As measured, CsSc(SeO3)2 (Pnma) has an optical gap of 5.2 eV (298 K, UV-vis diffuse reflectance). We ran vdW-DF2 on CsSc(SeO3)2 (space group Pnma) and found that its calculated direct gap Eg^dir is 3.98 eV.

When P2Se5 (space group P2_1/c) (using the r2SCAN-rVV10 relaxed structure) is calculated with evGW0, the calculated direct gap Eg^dir is 2.49 eV.

Experiment gives Tl3TaS4 (I-43m) an optical gap of 2.6 eV (optical transmittance edge). We ran QSGW on Tl3TaS4 (space group I-43m) (using the r2SCAN-rVV10 relaxed structure) and found that its calculated direct gap Eg^dir is 4.05 eV.

When Pb3Bi2S6 (space group Cmcm) is calculated with DFT-r2SCAN, the calculated direct gap Eg^dir is 0.98 eV.

When Ba3InS4Cl (space group I4/mcm) is calculated with RPBE, the calculated direct gap Eg^dir is 2.94 eV.

In experiments on FeP4 (P21/c), the band gap is 0.32 eV (monoclinic, 300 K, thermal gap, twice the resistivity activation energy, resistivity vs temperature). We ran PBE0 on α-FeP4 and found that its calculated direct gap Eg^dir is 2.76 eV.

As measured, BaS (Fm-3m) has a smallest direct gap of 3.94 eV (NaCl type, single crystal, 2 K, direct gap at X point). We ran HSEsol on rock-salt BaS and found that its calculated direct gap Eg^dir is 3.08 eV.

When CuSCN (rhombohedral beta-CuSCN, R3m) is measured, the smallest direct gap is 3.84 eV (film, UV-vis absorption). We ran r²SCANh on orthorhombic α-CuSCN and found that its calculated direct gap Eg^dir is 3.49 eV.